DFT results

Compound & Symmetry & Case & Theory & Remark & Result & experimental value \\
\hline
TiZrGe & P-62m, No. 189 & - & OFR2 & doubtful: it includes the strain energy of another functional's geometry & formation energy from the elements -0.55 eV per atom & - \\
Hf4Zr2S3 & P-1 & - & DFT (PBEsol) & - & mean atomic volume 19.1 Å³ per atom & - \\
MoB & P21/m & - & DFT (PBEsol) & - & mean atomic volume 10.2 Å³ per atom & MoB (I41/amd): volume = 10.23 Å³/atom (diffraction) \\
ThOHCl & R-3m, No. 166 & two-dimensional crystal, number of layers: 2 & r2SCAN+D3(BJ) & - & calculated bandgap energy 4.31 eV & - \\
Mg5SrTe2Se4 & C2, No. 5 & - & PET-OMAD-S+D3(BJ) (machine-learned potential) & - & formation energy from the elements -1.25 eV per atom & - \\
SnCdS2 & P4/mmm, No. 123 & neutral cadmium self-interstitial (Cd_i), supercell of 32 atoms & r2SCAN+rVV10 & - & average DOS within approximately ±0.4 eV of the Fermi level 0.191 states/eV per atom & - \\
Sc5PBi4 & Immm, No. 71 & - & DFT (PBEsol) & - & average DOS within approximately ±0.4 eV of the Fermi level 0.271 states/eV per atom & - \\
Co4N & Pm-3m, No. 221 & - & HSE06 hybrid DFT & doubtful: the cells may be in different spin or electronic states, so their differences needn't come from the stated change & largest atomic spin magnetic moment 1.889 Bohr magnetons & Co4N (Pm-3m): ordered moment = 1.43 μB (film, for Co, 300 K, XMCD) \\
CrCs2F6 & Fm-3m, No. 225 & (110) face, 9.4 Å slab & HSE06 hybrid DFT & - & largest atomic spin magnetic moment 1.938 Bohr magnetons & - \\
Ga2Nb2Ti & P4/mbm, No. 127 & - & r2SCAN meta-GGA & - & lattice parameter a 6.868 angstrom; lattice parameter c 3.517 angstrom & - \\
CoLaSb2 & P4/nmm, No. 129 & (101) face, 8.0 Å slab & HSE06 hybrid DFT & - & calculated bandgap energy 0.00 eV & - \\
ordered Ga0.75Al0.25P0.5Sb0.5 & Pm, No. 6 & - & r2SCAN meta-GGA & doubtful: the gap is so narrow that the bands may be inverted & harmonic mean of the directional hole effective masses 0.144 m0 & - \\
ZnNiAs & P4/nmm, No. 129 & neutral zinc-on-nickel antisite defect (Zn_Ni), supercell of 24 atoms & DFT-LDA & - & average DOS within approximately ±0.4 eV of the Fermi level 0.380 states/eV per atom & - \\
GaPt3Sr4 & Pmm2, No. 25 & neutral gallium-on-platinum antisite defect (Ga_Pt) (next to 2 Ga), supercell of 32 atoms & TASK & - & average DOS within approximately ±0.4 eV of the Fermi level 0.345 states/eV per atom & - \\
Zr5NbBC4 & C2/m & - & HSE06 hybrid DFT & - & average DOS within approximately ±0.4 eV of the Fermi level 0.251 states/eV per atom; excess enthalpy over a mechanical mixture of C2/m Zr5NbC5 and C2/m Zr5NbB5 -27.46 meV/atom & - \\
SnCdTlKTe4 & I222, No. 23 & (010) face, 12.6 Å slab & PET-MAD-S 1.6 (machine-learned potential) & - & E_surf 0.18 J/m2 & - \\
MnTiS4 & C2/m, No. 12 & - & rVV10 & - & mean atomic volume 18.9 Å³ per atom & - \\
VAu3Se4 & P-43m, No. 215 & - & HSE06 hybrid DFT & - & formation energy from the elements -0.32 eV per atom & - \\
VNbO5 & Pmn21, No. 31 & hafnium replacing niobium (Hf_Nb), dopant: Hf, 25% & r2SCAN+rVV10 & - & total spin magnetic moment of the cell 1 Bohr magnetons; largest atomic spin magnetic moment 0.767 Bohr magnetons & - \\
SrMgLaIn & P4mm & - & HSE06 hybrid DFT & doubtful: it includes the strain energy of another functional's geometry & formation energy from the elements -0.33 eV per atom & - \\
InAgTe2 & I-42d, No. 122 & iron replacing indium (Fe_In), substituted fraction x = 1/10 & r2SCAN meta-GGA & - & substitution energy 1.35 eV & - \\
RaB2SnO6 & R-3 & N substituting for O, 1 in 18 & rMS-RPBEl & doubtful: it includes the strain energy of another functional's geometry & substitution energy 4.53 eV & - \\
Hg4BeMgS6 & Cm, No. 8 & - & DFT (PBEsol) & - & isotropic aggregate V_S 1.786 km s⁻¹; Debye temperature derived from elastic moduli 212.0 K; harmonic mean of the directional hole effective masses 0.322 m0 & - \\
Cu4Ag4Pt3Ru3 & P-1, No. 2 & - & HSE06 hybrid DFT & - & calculated bandgap energy 0.00 eV & - \\
HfSb2 & I4/mcm & (101) surface, 4.5 Å film & r2SCAN+SOC & doubtful: it includes the strain energy of another functional's geometry & E_surf 0.91 J/m2 & - \\
BiSn4In10 & I4/m, No. 87 & silicon replacing indium (Si_In) (8-fold site), substituted fraction x = 1/20 & DFT (PBEsol) & doubtful & substitution energy 0.96 eV & - \\
Ba6Zn6Ge3SnSi2 & P-62m & - & SOGGA & - & average DOS within approximately ±0.4 eV of the Fermi level 0.422 states/eV per atom & - \\
Sn2KS4 & Cm, No. 8 & - & DFT (PBEsol) & - & mean atomic volume 28.7 Å³ per atom & - \\
ordered Cd0.5Zn0.5Si0.5Ge0.5As2 & I-4, No. 82 & - & HLE16 & - & average electron effective mass 0.06 m0 & - \\
GaBa3O5 & I4/mcm, No. 140 & neutral barium vacancy defect (v_Ba) (8-fold site), supercell of 36 atoms & HSE06 hybrid DFT & - & average DOS within approximately ±0.4 eV of the Fermi level 0.683 states/eV per atom & - \\
Zn2Cd4SeS3Te2 & Cm, No. 8 & - & Stillinger-Weber (force field) & - & isotropic aggregate V_S 2.394 km s⁻¹; Debye temperature derived from elastic moduli 268.0 K & - \\
FeCaTeO6 & P312, No. 149 & neutral calcium self-interstitial (Ca_i), 27-site supercell, all Δμ = 0 relative to the elemental phases & DFT (PBEsol) & doubtful & E_form -2.56 eV & - \\